First-principles data

| Crystal | Space group | System | Theory | Remark | Result | expt. |
|---|---|---|---|---|---|---|
| monoclinic RuK2F2Cl4 | C2/m, #12 | K-site Rb, 1 in 8 | DFT (r2SCAN) | - | net magnetic moment of the simulation cell (spin only) 8 μ_B; maximum spin magnetic moment on a single atom 1.594 μ_B | - |
| tetragonal MnSr2O3Cl | P4/nmm, #129 | (100) face, 5.8 Å film | HISS | doubtful: this k-mesh is coarse for a metal | CBM depth below vacuum 2.72 eV | - |
| tetragonal SnPt8 | I4/mmm, #139 | (001) face, 7.9 Å film | HSE12s | - | density of states N(E) averaged over approximately EF ± 0.2 eV 0.611 states/eV per atom | - |
| hexagonal Rh6CaAs4 | P-6m2, #187 | neutral missing As atom (6-fold site), 33-atom cell | HSEsol | - | density of states N(E) averaged over approximately EF ± 0.4 eV 0.322 states/eV per atom | - |
| trigonal Bi3Te2Se | P-3m1, #164 | neutral missing Se atom, 36-atom cell, from the pure elements | r2SCAN+rVV10 | - | defect formation enthalpy ΔHf 2.28 eV | - |
| trigonal Al3Cu2 | P-3m1, #164 | Cu-site Co, 1 in 12 | DFT-PBEsol | doubtful | substitutional energy -1.63 eV | - |
| monoclinic GaIn3S4Te2 | Cm, #8 | S-site N (site 4 of 4), 1 in 12 | hybrid DFT (HSE06) | - | density of states N(E) averaged over approximately EF ± 0.4 eV 0.100 states/eV per atom | - |
| cubic CrCaNaH6 | F-43m, #216 | Cr-site Mn, 1 in 4 | r2SCAN-L | - | net magnetic moment of the simulation cell (spin only) 11 μ_B; maximum spin magnetic moment on a single atom 2.787 μ_B | - |
| monoclinic lutetium tantalate | C2/m, #12 | (001) face, 13.4 Å film | hybrid DFT (HSE06) | - | mean nearest-neighbour distance 1.950 Å; separation of the film's two opposite outermost atomic planes 13.23 Å; minimum interatomic distance 1.721 Å | - |
| Zr3Sc3Sn2 | Fmmm | - | BLYP | - | density of states N(E) averaged over approximately EF ± 0.4 eV 1.322 states/eV per atom; excess enthalpy over a mechanical mixture of Pm-3m Sc3Sn and Pm-3m Zr3Sn -4.204 meV per atom | - |
| orthorhombic sodium thiophosphate | Pmn21, #31 | - | DFT-PBEsol | - | average volume per atom 25.6 Å3/atom | Na3PS4 (P-421c): volume 21.44 Å³/atom (300 K, diffraction) |
| trigonal ZrBaAs2O8 | P-3, #147 | As-site Si, 1 in 6 | r2SCAN+D3(BJ) | - | net magnetic moment of the simulation cell (spin only) 1 μ_B; maximum spin magnetic moment on a single atom 0.445 μ_B | - |
| orthorhombic NiW2B2 | Immm, #71 | (010) face, 6.8 Å film | HSE12s | - | calculated band gap 0.00 eV | - |
| rhombohedral La2GeI2 | R-3m, #166 | isolated sheet, 3 layers | rev-vdW-DF2 | - | calculated minimum direct band gap 0.372 eV | - |
| tetragonal BiYBa | I4/mmm, #139 | - | PET-OMAD-S (machine-learned potential) | - | average volume per atom 36.3 Å3/atom | - |
| trigonal Hf3S2SeTe3 | P31m, #157 | isolated sheet, 3 layers | rVV10 | - | density of states N(E) averaged over approximately EF ± 0.2 eV 0.213 states/eV per atom | - |
| monoclinic In4S3Se3 | Cm, #8 | neutral missing In atom (site 3 of 4), 30-atom cell | DFT (LDA) | - | net magnetic moment of the simulation cell (spin only) 1 μ_B; maximum spin magnetic moment on a single atom 0.444 μ_B | - |
| orthorhombic Sn7Y3 | Cmmm, #65 | - | DFT (LDA) | - | density of states N(E) averaged over approximately EF ± 0.2 eV 0.394 states/eV per atom | - |
| monoclinic Cd2SrK2O4 | C2/m, #12 | - | HISS | - | calculated band gap 3.36 eV | - |
| Na2B2Se7 | P-1 | neutral O interstitial, 44-atom cell, from the pure elements | vdW-DF2 | doubtful: it includes the strain energy of another functional's geometry | defect formation enthalpy ΔHf -1.56 eV | - |
| trigonal NiCo8MoTa2 | P3m1, #156 | neutral missing Ta atom (next to 10 Co, 3 Ni and 3 Ta), 36-atom cell, from the pure elements | r2SCAN+rVV10 | - | defect formation enthalpy ΔHf 3.06 eV | - |
| monoclinic CoRu5Nb4 | C2/m, #12 | - | PET-OMat-S (machine-learned potential) | without LO-TO splitting | highest Γ-point phonon frequency 245 1/cm | - |
| tetragonal AuLaO | P4/nmm, #129 | (101) face, 3.5 Å film | DFT-PBEsol | - | calculated minimum direct band gap 1.733 eV | - |
| rhombohedral CuAg6 | R-3, #148 | (11-20) face, 11.2 Å film | hybrid DFT (HSE06) | - | work function Φ 4.05 eV | - |
| monoclinic FeTeO3F | P21/c, #14 | (001) face, 6.2 Å film | r2SCAN+rVV10 | not the ground state | total magnetic moment per atom 0.83 μ_B/atom | - |
| orthorhombic Ga3PAs2 | C222, #21 | neutral missing As atom (site 1 of 3), 24-atom cell | DFT (r2SCAN) | - | average outward breathing displacement of the defect's nearest neighbours -0.159 Å; maximum host-atom displacement Δr_max 0.651 Å | - |
| rhombohedral Pd2BaGe | R-3m, #166 | - | PET-OMAD-S (machine-learned potential) | - | bulk modulus K 64 GPa | - |
| BaSnF6 | Fm-3m | neutral Cu interstitial, 32-atom cell | HSE12 | - | calculated E_LUMO − E_HOMO 1.759 eV; net magnetic moment of the simulation cell (spin only) 1 μ_B; maximum spin magnetic moment on a single atom 0.309 μ_B | - |
| orthorhombic Au5LuY2 | Amm2, #38 | - | DFT-PBEsol | - | ΔHf -0.82 eV/atom | - |
| tetragonal Sn5InY8 | I-4, #82 | - | SG4 | - | density of states N(E) averaged over approximately EF ± 0.4 eV 0.610 states/eV per atom | - |
| hexagonal ZnMgO2 | P63mc, #186 | neutral interstitial Cu atom, 32-atom cell | hybrid DFT (HSE06) | - | calculated largest gap near EF 2.792 eV; calculated E_LUMO − E_HOMO 0.000 eV | Mg0.5Zn0.5O (alloy): band gap 4.5 eV (film, metastable solid solution) |
| Sc5Hf3N8 | R-3m | As substituting for N (next to 3 Hf and 3 Sc), 1 in 16 | hybrid DFT (HSE06) | - | substitutional energy 5.11 eV | - |